Cd7(HPO4)2(PO4)2(SeO3)2 (P21/c): theory against experiment

### Volume
| source | value | notes |
|---|---|---|
| r2SCAN meta-GGA | 13.19 Å³/atom | calculated |
| lab | 13.00 Å³/atom | 293 K, diffraction |